Computed values

With HSE06+D3, we obtain for SrGe2 [P-3m1] a formation energy from the elements of -0.6 eV per atom. With AM05, we obtain for delta-SnAu an a of 4.331 Å and a unit-cell edge length c of 5.549 Å. In experiments on it, a = 4.32 Å (NiAs type). With rVV10, we obtain for Fe2B2O5 [P-1] a cell volume per atom of 10 Å3/atom. With BEEF-vdW, we obtain for SeCl4 [C2/c] a calculated E_g of 2.9 eV. With B3LYP, we obtain for CoLaGe3 [I4mm] a cell volume per atom of 19 Å3/atom. Measurements on it find a volume of 18.67 Å³/atom (diffraction). Calculations on AlI3 [P21/c] with PBE0 yield a calculated E_g of 5.1 eV. With revTPSS, we obtain for Heusler AlTaNi2 an a of 5.916 Å. Measurements on it find a = 5.96 Å. Calculations on SnP2S6 [R3] with r²SCAN+D3 yield a calculated smallest direct gap of 1.75 eV. Calculations on monoclinic CrS with optB88-vdW yield a calculated E_g of 0.0 eV. With AM05, we obtain for scheelite HfGeO4 a shear modulus of a randomly oriented polycrystal of 97.5 GPa, a Young's modulus (isotropic average) of 257 GPa, an isotropic transverse contraction ratio of 0.316, a single-crystal elastic constant C11 of 430 GPa, a single-crystal elastic constant C12 of 178 GPa and a single-crystal elastic constant C13 of 140 GPa. With vdW-DF3-opt2, we obtain for CuSO4·5H2O [P-1] a m_spin(Cu) of 0.69 μ_B. With HSEsol, we obtain for Al2Y [Fd-3m] a B_0 of 88 GPa. When it is measured, the bulk modulus is 80 GPa. With revPBE, we obtain for LaPd2As2 [I4/mmm] a longitudinal elastic wave velocity of 4.16 km/s, a transverse sound velocity of 2.04 km/s and a θ_D of 249 K. As measured, it has a Debye temperature of 261 K (ThCr2Si2 type, collapsed tetragonal, calorimetric). Calculations on anti-NiAs-type CrH with revTPSS yield a single-crystal elastic constant C33 of 492 GPa, a single-crystal elastic constant C44 of 201 GPa and a single-crystal elastic constant C66 of 141 GPa. Calculations on YB4 [P4/mbm] with HSE06+D3 yield an a of 7.015 Å and a unit-cell edge length c of 3.967 Å. Measurements on it find a = 7.11, c = 4.019 Å (tetragonal). Calculations on chalcopyrite AlAgS2 (geometry: r2SCAN) with HLE17 yield a calculated E_g of 3.0 eV. When AlAgS2 (I-42d) is measured, the band gap is 3.13 eV (chalcopyrite). With MS2, we obtain for rutile CoF2 an a of 4.679 Å and a unit-cell edge length c of 3.195 Å. In the lab, CoF2 (P42/mnm) shows a = 4.695, c = 3.177 Å (diffraction). With SCAN, we obtain for B2 RuTi a cell volume per atom of 14 Å3/atom. When it is measured, the volume is 14.47 Å³/atom (diffraction). With optB86b-vdW, we obtain for huntite-type GdFe3B4O12 a m_spin(Gd) of 6.82 μ_B and a m_spin(Fe) of 3.77 μ_B. Calculations on cubic perovskite CsCaCl3 [Pm-3m] with DFT-PBEsol yield an a of 5.351 Å. As measured, it has a = 5.399 Å (cubic perovskite, 260 K, neutron powder diffraction). With B3LYP, we obtain for In4Ba5Te4S7 [Imm2] (based on the r²SCAN-rVV10 crystal structure) a calculated E_g of 2.4 eV. Experimentally, it has a band gap of 2.13 eV (optical absorption edge). Calculations on γ-CuI [F-43m] with optB86b-vdW yield a formation energy from the elements of -0.1 eV per atom. Measurements on it find a formation enthalpy of -68.2 kJ/mol (298 K). Calculations on TbN [Fm-3m] with PBE+D3 yield a formation energy from the elements of -1.8 eV per atom. Experimentally, it has a formation enthalpy of -350 kJ/mol, or -1.8 eV/atom (powder, 298 K, oxide melt solution calorimetry). Calculations on PbHfO3 [Pbam] with r²SCAN+rVV10 yield a cell volume per atom of 14 Å3/atom. In experiments on it, the volume is 13.97 Å³/atom (diffraction). With vdW-DF2, we obtain for chalcopyrite CuGaTe2 [I-42d] a formation energy from the elements of -0.3 eV per atom. In the lab, CuGaTe2 (I-42d) shows a formation enthalpy of -168.2 kJ/mol. Calculations on NaCl-type LiH with HSEsol yield a formation energy from the elements of -0.5 eV per atom. Measurements on it find a formation enthalpy of -21.61 kcal/mol (rock-salt, 298 K). With DFT-r2SCAN, we obtain for antifluorite Li2Te a formation energy from the elements of -1.2 eV per atom. In experiments on it, the formation enthalpy is -85 kcal/mol (298 K). With RPBE, we obtain for perovskite CuKF3 [I4/mcm] (remark: the highest polar mode's) a zone-center transverse-optic mode frequency ω_TO of 463 1/cm. With LAK, we obtain for Sc5Pb3 [P63/mcm] a cell volume per atom of 25 Å3/atom. When it is measured, the volume is 23.90 Å³/atom (diffraction). Calculations on K2Si2O5 [Cc] with DFT-r2SCAN yield a formation energy from the elements of -2.7 eV per atom. Experiment gives it a formation enthalpy of -2508.7 kJ/mol (monoclinic, 298 K). Calculations on spinel Fe2CdO4 (after r2SCAN+U structural relaxation) with PBE0 yield a calculated E_g of 4.2 eV. In the lab, Fe2CdO4 (Fd-3m) shows a band gap of 2.3 eV (n-type). With r²SCAN+D3, we obtain for WAl4 [Cm] a magnetization M of 0.0 μ_B/atom.